First-principles data

When La2GeI2 (P-3m1) is measured, the volume is 37.29 Å³/atom (diffraction).
Q: What does r2SCAN+rVV10 give for trigonal La2GeI2 in P3m1, no. 156?
A: The cell volume per atom is 37.4 Å^3/atom.

Q: What does r²SCAN give for Si: the Si(001) surface with 1 As, 1 P and 3 H added, structure 996019?
A: The energy difference ΔE with respect to the starting configuration is -4.60 eV.

Task: estimate the r2SCAN+rVV10 result for tetragonal Th3SbO5 in P4/nmm, no. 129.
Answer: formation energy from the elements -3.65 eV atom⁻¹

Task: estimate the DFT code (LDA) result for solute Sn in host Cu (T = 390 °C, −0.8 GPa applied) (remark: positive pressure is hydrostatic tension).
Answer: binding energy between a solute atom and a vacancy 0.461 eV, relaxation volume per solute atom 10.2 Å3, attempt frequency ν0 3.41 THz and log₁₀ solute diffusivity (cm²/s) -15.92

Task: estimate the HSE06 result for trigonal K3Au3As2 in P-3m1, no. 164.
Answer: calculated bandgap 2.10 eV

Task: estimate the r2SCAN+rVV10 result for tetragonal NaNiGe in P4/nmm, no. 129.
Answer: cell volume per atom 18.0 Å^3/atom

Q: What does r2SCAN+rVV10 give for the (0001) surface of HfSn2S6 in P-3m1 (another cut)?
A: The surface energy γ is 0.14 J m⁻².

Task: estimate the r²SCAN result for orthorhombic SrZnO2 in Pnma, no. 62.
Answer: mass density 5.59 g cm⁻³, decomposition energy ΔEd (compound minus competing phases) -16 meV per atom and E_coh per atom 4.56 eV atom⁻¹

Q: What does r²SCAN give for hexagonal AcPdGe(0001) surface in P-6m2, no. 187?
A: The work function Φ is 1.90 eV.

Q: What does HSE06 give for tetragonal Rb4KF5 in I4/m, no. 87?
A: The calculated smallest direct gap is 7.75 eV.

Q: What does r²SCAN give for rhombohedral Mg3Ti3CdC2 in R3m, no. 160?
A: The formation energy from the elements is -0.53 eV atom⁻¹.

Q: What does r²SCAN give for CoAl12 in I4/mmm?
A: The max. atomic moment is 0.47 μB, the magnetization is 0.00 T, the magnitude of the spin polarisation of the Fermi-level density of states is 0.0 % and the energy advantage of parallel spin alignment over the best alternative arrangement is -13 meV per magnetic atom.

Task: estimate the r2SCAN+rVV10 result for the (10-1) surface of ThN2H2 in P21/m.
Answer: ionization potential (IP) 4.00 eV

Task: estimate the r2SCAN+rVV10 result for monoclinic Cs6S11 in Cm, no. 8.
Answer: magnetization M 0.00 μ_B/atom

Task: estimate the VASP (mBJ) result for a 10 µm thick 3C-C layer with a doping concentration of 2 × 10¹⁵ cm⁻³ (remark: an upper limit).
Answer: log10 of the tunneling current density at breakdown -20 A/cm²

Measurements on Li2WO4 (trigonal, R-3) find a formation enthalpy of -1604 kJ/mol.
Q: What does r²SCAN give for tetragonal Li2WO4 in I-42d, no. 122?
A: The formation energy from the elements is -2.40 eV atom⁻¹.